Computed values

alpha-WB was studied in LAK, where its volume per atom equals 10.5 Å³/atom. Measurements on it find a volume of 10.27 Å³/atom (diffraction). BaMnF4 (space group Cmc21) was studied in r²SCAN, where its enthalpy of formation equals -3.56 eV/atom. Within vdW-DF2, B33 ZrNi (space group Cmcm) is found to have a length of lattice vector a of 3.389 angstrom, a b-axis length of 10.160 angstrom and a c-axis length of 4.146 angstrom. As measured, ZrNi (Cmcm) has a = 3.262, b = 9.972, c = 4.103 Å (orthorhombic Cmcm, 300 K, powder XRD, on the paper's own axes). Within AM05, AlB2-type TbB2 is found to have a length of lattice vector a of 3.272 angstrom and a c-axis length of 3.860 angstrom. Experiment gives it a = 3.296, c = 3.889 Å (diffraction). La3S4 (space group I-43d) was studied in vdW-DF3-opt2, where its length of lattice vector a equals 8.673 angstrom. Measurements on La3S4 (I-43d) find a = 8.72 Å. CeRu2Si2 (space group I4/mmm) was studied in r²SCAN+rVV10, where its cohesive energy equals 6.40 eV/atom. Within rev-vdW-DF2, Ni2SiO4 (space group Fd-3m) is found to have a G_iso of 89.9 GPa, an isotropic Young's modulus of 236 GPa, a Poisson's ratio of a randomly oriented polycrystal of 0.311, a C11 of 339 GPa, a C12 of 143 GPa and a C13 of 143 GPa. Measurements on it find a shear modulus of 106 GPa (spinel, single crystal, 298 K), a C11 of 366 GPa (single crystal, 293 K, Brillouin spectroscopy) and a C12 of 155 GPa (single crystal, 293 K, Brillouin spectroscopy). Measurements on Ni2SiO4 (olivine, Pnma) find a Poisson's ratio of 0.29 (single crystal, 298 K, Hill average of single-crystal constants, Brillouin scattering). alpha-Al2O3 (space group R-3c) was studied in r²SCAN0, where its length of lattice vector a equals 4.726 angstrom and its c-axis length equals 12.909 angstrom. When it is measured, a = 4.759, c = 12.989 Å (α, corundum (ruby), single crystal, ruby, about 0.05% Cr2O3). In4Se3 (space group Pnnm) was studied in r²SCAN0, where its computed electronic band gap equals 1.69 eV. Measurements on In4Se3 (Pnnm) find a band gap of 0.65 eV (approximate). monazite LaPO4 was studied in B3LYP, where its clamped-ion dielectric permittivity ε(∞) equals 3.13. TlCl (space group Pm-3m) was studied in DFT-LDA, where its highest zone-centre mode frequency (LO/TO splitting included) equals 168 cm⁻¹ and its LO phonon frequency at Γ equals 168 cm⁻¹. When it is measured, the zone-centre LO phonon is 158 cm⁻¹ (infrared reflectivity oscillator fit). hedenbergite (CaFeSi2O6) was studied in vdW-DF3-opt2, where its volume per atom equals 11.1 Å³/atom. In experiments on it, the volume is 11.27 Å³/atom (297 K, diffraction). Within revPBE+D3, Mg3(BO3)2 (space group Pnnm) is found to have a length of lattice vector a of 4.513 angstrom, a b-axis length of 5.398 angstrom and a c-axis length of 8.430 angstrom. Measurements on it find a = 4.497, b = 5.398, c = 8.416 Å (diffraction, on the paper's own axes). merenskyite (PdTe2) was studied in GGA-PBE, where its volume per atom equals 25.3 Å³/atom. When it is measured, the volume is 23.90 Å³/atom (113 K, diffraction). Within r²SCAN, gamma-CuBr (space group F-43m) is found to have a compression modulus of 50 GPa. Measurements on CuBr (F-43m) find a bulk modulus of 36.6 GPa (powder, high-pressure neutron diffraction). Within optB88-vdW, NaGe3P3 (space group Pmc21) is found to have a volume per atom of 22.9 Å³/atom. In the lab, it shows a volume of 22.51 Å³/atom (93 K, diffraction).